{"compound": "TiSiO4", "space_group": "Cmmm", "system": "+2.4% uniaxial strain along [100]", "method": "GGA-PBE", "remark": "without LO-TO splitting", "highest optical phonon frequency at Γ [cm-1]": 816}
{"compound": "L10 GaTi", "space_group": "P4/mmm, tetragonal", "system": "+1.2% axial strain in the [001] direction", "method": "GGA-PBE", "volume [Å³/atom]": 15.8}
{"compound": "Al2Ga2InAs5", "space_group": "Cm, monoclinic", "system": "biaxial ε∥ = -2%, (001) plane", "method": "PET-OMAD-S (machine-learned potential)", "total energy per atom referenced to zero strain [meV atom⁻¹]": 6.481, "direction-averaged in-plane stress σip (positive for tension) [GPa]": -2.227}
{"compound": "SnSiO4", "space_group": "C2", "system": "at 1.5 GPa", "method": "rigid-ion Morse (force field)", "remark": "doubtful: it relaxed to a cell whose proportions differ from the given one's by over 8%", "volume [Å³/atom]": 18.5}
{"compound": "Pr3FeNi7Al", "space_group": "P63/mmc", "method": "GGA-PBE", "ΔEf [eV/atom]": -0.27}
{"compound": "MoTiSr2O6", "space_group": "P4/mmm, tetragonal", "method": "CHGNet 0.3.0 (machine-learned potential)", "polycrystalline shear modulus in the Voigt-Reuss-Hill approximation [GPa]": 50.23, "polycrystalline Young's modulus (Hill) [GPa]": 135.0, "elastic stiffness constant C11 [GPa]": 228.5, "elastic stiffness constant C12 [GPa]": 113.8, "elastic stiffness constant C13 [GPa]": 99.63, "elastic stiffness constant C33 [GPa]": 213.7}
{"compound": "WC-type VN", "space_group": "P-6m2", "system": "+1% uniaxial strain along [1-100]", "method": "WC", "calculated energy gap [eV]": 0.00, "experiment": "unstrained VN (NaCl type, Fm-3m): band gap 0 eV (a metal, no gap)"}
{"compound": "L12 Ni3Pt", "space_group": "Pm-3m", "method": "GGA-PBE", "N(E) within ~0.2 eV of EF [states/eV per atom]": 1.635, "mean carrier speed at the Fermi energy [10⁵ m/s]": 2.508, "spin polarization ratio near the Fermi energy [%]": -67.39, "polycrystalline shear modulus in the Voigt-Reuss-Hill approximation [GPa]": 90.83, "polycrystalline Young's modulus (Hill) [GPa]": 237.3, "elastic stiffness constant C11 [GPa]": 282.4}
{"compound": "ReWSeTe3", "space_group": "P3m1, trigonal", "method": "rev-vdW-DF2", "N(E) within ~0.2 eV of EF [states/eV per atom]": 0.557}
{"compound": "AgCu2Sn", "space_group": "Amm2", "system": "+2% biaxial strain in the (100) plane, other dimensions held", "method": "r2SCAN meta-GGA", "calculated energy gap [eV]": 0.00}
{"compound": "Hf3BaO6", "space_group": "P4/mmm, tetragonal", "method": "GGA-PBEsol", "N(E) within ~0.2 eV of EF [states/eV per atom]": 0.528}
{"compound": "MgSn3O4", "space_group": "Amm2, orthorhombic", "system": "biaxial ε∥ = -0.8%, (001) plane", "method": "PBE+D3(BJ)", "calculated minimum direct band gap [eV]": 2.078}
{"compound": "Zr2SrCaO6", "space_group": "P4/mmm, tetragonal", "method": "BLYP", "electron effective mass [m₀]": 0.54}
{"compound": "SnHf2SiO8", "space_group": "I-4m2, tetragonal", "method": "GGA-PBE", "hole conductivity effective mass (directional harmonic mean) [m₀]": 2.973}
{"compound": "TaNbP2", "space_group": "Pmc21", "method": "GGA-PBE", "volume [Å³/atom]": 18.4}
{"compound": "TaSiC2", "space_group": "P3m1, trigonal", "system": "biaxial ε∥ = +0.5%, (0001) plane", "method": "GGA-PBE", "N(E) within ~0.4 eV of EF [states/eV per atom]": 0.336, "total energy per atom referenced to zero strain [meV atom⁻¹]": 0.717, "direction-averaged in-plane stress σip (positive for tension) [GPa]": 1.997}
{"compound": "W3V", "space_group": "Cmmm, orthorhombic", "system": "biaxial ε∥ = +1%, (001) plane", "method": "GGA-PBEsol", "volume [Å³/atom]": 15.2}
{"compound": "AlGa2InSb4", "space_group": "Cm, monoclinic", "method": "GGA-PBE", "average distance from the Sb site to its 4 nearest neighbors [Å]": 2.740}
{"compound": "Sn4Se5S3", "space_group": "Cm, monoclinic", "system": "Cm atomic arrangement with 50% mixed pairs", "method": "vdW-DF-C09", "calculated minimum direct band gap [eV]": 0.809}
{"compound": "GaAgCs2Cl6", "space_group": "P4/mmm, tetragonal", "system": "at 2 GPa", "method": "GGA-PBE", "N(E) within ~0.2 eV of EF [states/eV per atom]": 0.106}
{"compound": "Al2PSb", "space_group": "P-4m2, tetragonal", "system": "strained +3.6% in shear between [110] and [001]", "method": "GGA-PBEsol", "remark": "without LO-TO splitting", "highest optical phonon frequency at Γ [cm-1]": 385}
{"compound": "ZrOS", "space_group": "P-4m2, tetragonal", "system": "at 5 GPa", "method": "DFT-LDA", "volume [Å³/atom]": 16.4, "experiment": "ZrOS (P213) at ambient pressure: volume 15.40 Å³/atom (diffraction)"}
{"compound": "BiLiSeTe", "space_group": "Pmn21, orthorhombic", "system": "+1% axial strain in the [001] direction", "method": "GGA-PBEsol", "electron effective mass [m₀]": 0.29}
{"compound": "4H-SiC", "space_group": "P63mc, hexagonal", "method": "WC", "energy difference ΔE with respect to the R3m phase [meV atom⁻¹]": -0.67}